Computed values

[HSE] NaGd2Te3 (space group C2/m, No. 12): theoretical band gap = 0.0 eV
[r²SCAN] Zr2Ga (space group I4/mcm, No. 140), (112)-oriented surface: work function = 3.5 eV
[r2SCAN+rVV10] NdThSb2 (space group I41/amd, No. 141): energy of formation = -1.3 eV per atom
[r²SCAN] ErFe6Al6 (space group Immm, No. 71) (remark: 4f moments left out; the magnetic order is undecided): largest atomic moment = 2.33 μB, magnetisation = 0.77 T, size of the spin polarisation at Fermi level = 0.00 %, lead of parallel spins over the best other order = 4 meV per magnetic atom
[r²SCAN] ReIr (space group P-6m2, No. 187): shear modulus = 222 GPa, Young's modulus = 562 GPa
[r2SCAN+rVV10] In4PbBi3 (space group I4/mcm, No. 140): net moment = 0.0 μB per atom
[r2SCAN+rVV10] Na3AlAs2 (space group Ibam, No. 72), (010)-oriented surface: surface energy = 0.4 J/m²
[Boltzmann equation in r2SCAN] LaBiSe (space group P4/nmm, No. 129): share of the lattice thermal conductivity that is tunnelling between modes at 300 K by the Boltzmann equation in r2SCAN = 2.16 %, mean width of the phonons, as a share of their frequency, at 300 K by the Boltzmann equation in r2SCAN = 1.43 %
[r²SCAN] YIr2Si2 (space group I4/mmm): volume = 16 Å³ per atom [measured: YIr2Si2 (P4/nmm): volume 16.12 Å³/atom (293 K, diffraction)]
[Boltzmann equation in r2SCAN] LiGaO2 (space group Pna21, No. 33): share of the lattice thermal conductivity that is tunnelling between modes at 300 K by the Boltzmann equation in r2SCAN = 1.00 %, ratio of the best direction's lattice thermal conductivity to the worst's at 300 K by the Boltzmann equation in r2SCAN = 1.16, lattice thermal conductivity in its worst direction at 300 K by the Boltzmann equation in r2SCAN = 20.14 W/(m K), mean width of the phonons, as a share of their frequency, at 300 K by the Boltzmann equation in r2SCAN = 0.90 %, mean lattice thermal conductivity in r2SCAN at 300 K = 21.8 W/(m K) [measured: thermal conductivity 17 W/(m K) (single crystal, 295 K, 3-omega)]
[Boltzmann equation in the hybrid HSE06] AgTiF6 (space group P-1, No. 2): mean width of the phonons, as a share of their frequency, at 300 K by the Boltzmann equation in HSE06 = 10.83 %
[r²SCAN] LaPt5 (space group P6/mmm, No. 191): density = 16.51 g/cm³, energy above competing phases = -109 meV/atom, cohesive energy = 6.22 eV/atom, states at Fermi level = 0.66 per eV per atom
[Meep, on r2SCAN] Sm2Ru (space group Pnma, No. 62): contrast of the mask's dense lines = 92.9 %, mask's difference in best focus between two pitches = 13.0 nm
[r2SCAN+rVV10] Hg4BeIn2Te8 (space group I-4m2, No. 119): net moment = 0.0 μB per atom
[r2SCAN, with a whole hole] Zn2TaN3 (space group Cmc21, No. 36), element: N, hole: whole: first inflection of the N K edge with a whole hole = 397.9 eV, first peak of the N K edge with a whole hole = 400.1 eV, cross-section at the first peak of the N K edge with a whole hole = 1.792 Mb, tallest peak of the N K edge with a whole hole = 400.1 eV
[r²SCAN] Ti6ON2 (space group P-31m), (2-1-11) surface: surface energy = 1.9 J/m²
[r²SCAN] In2Ti5N3 (space group R-3m, No. 166): phonon-limited resistivity at 300 K along the best direction in r2SCAN, with any correction for spin-orbit coupling = 54.18 μΩ cm, product of density and phonon-limited resistivity at 300 K = 377.6 μΩ cm g/cm³
[r²SCAN] MgGa2GeN4 (space group I-42m): electronic permittivity by r2SCAN = 5.11
[r²SCAN] HfCoAl2 (space group Cmcm, No. 63), (170)-oriented surface, no spin: work function = 3.8 eV
[HSE] ZnInAlO4 (space group Cmcm, No. 63): energy of formation = -2.1 eV per atom
[r²SCAN] LiTa3B8 (space group P6/mmm, No. 191): share of the positive part of the expansion at 300 K that modes with a negative Grüneisen parameter cancel, by r2SCAN = 0.00 %, mean linear thermal expansion at 300 K in the full quasi-harmonic approximation by r2SCAN = 7.9 10⁻⁶/K
[r²SCAN] Mg2Ge3O8 (space group C2/m, No. 12): density = 4.88 g/cm³, energy above competing phases = 37 meV/atom, cohesive energy = 5.10 eV/atom
[optB88-vdW] Cu2SiSe3 (space group Cc, No. 9): density = 5.07 g/cm³, energy above competing phases = 12 meV/atom [measured: density 5.15 g/cm³ (β, monoclinic)]
[r2SCAN, from the Fermi surface] CaRhP (space group P213, No. 198): mean plasma frequency = 2.48 eV
[r²SCAN] PdIn2 (space group Fm-3m): theoretical band gap = 0.0 eV
[r²SCAN] Y5Au2 (space group C2/c): spin polarisation of the current, negative for the minority spin = 0.00 %, lowest plasma frequency of any direction = 1.08 eV, highest plasma frequency of any direction = 1.83 eV, resistivity times mean free path = 44.2 10⁻¹⁶ Ω m², resistivity times mean free path, along the best axis = 29.8 10⁻¹⁶ Ω m², resistivity times mean free path, along the worst axis = 72.6 10⁻¹⁶ Ω m²
[r2SCAN, with independent particles] Sr3CaGe8 (space group R32, No. 155): film's extinction coefficient k at 193 nm = 2.07, film's refractive index n at 193 nm = 0.83
[Boltzmann equation in r2SCAN+U] Mg3Nb2O8 (space group C2/c, No. 15): share of the lattice thermal conductivity that is tunnelling between modes at 300 K by the Boltzmann equation in r2SCAN+U = 12.00 %, ratio of the best direction's lattice thermal conductivity to the worst's at 300 K by the Boltzmann equation in r2SCAN+U = 1.49, lattice thermal conductivity in its worst direction at 300 K by the Boltzmann equation in r2SCAN+U = 4.61 W/(m K), mean width of the phonons, as a share of their frequency, at 300 K by the Boltzmann equation in r2SCAN+U = 1.70 %, mean lattice thermal conductivity in r2SCAN+U at 300 K = 5.59 W/(m K)
[r²SCAN] CaGd2Te4 (space group I-42d, No. 122): energy of formation = -1.7 eV per atom
[r²SCAN] Ca7Tl2AlO2 (space group Amm2, No. 38): width of the hyperbolic range of photon energy = 0.03 eV, chroma C* = 6, lightness L* = 70, redness a* = 5, yellowness b* = -4, least plasma energy over polarisations = 1.49 eV
[r2SCAN with the gap of HSE06, with independent particles] Sr2Ga2O5 (space group Pbam, No. 55): film's extinction coefficient k at 193 nm = 0.26, film's refractive index n at 193 nm = 2.20
[r2SCANh] LiCdBO3 (space group P-1, No. 2) (remark: without LO-TO splitting): top optical phonon = 1280 cm⁻¹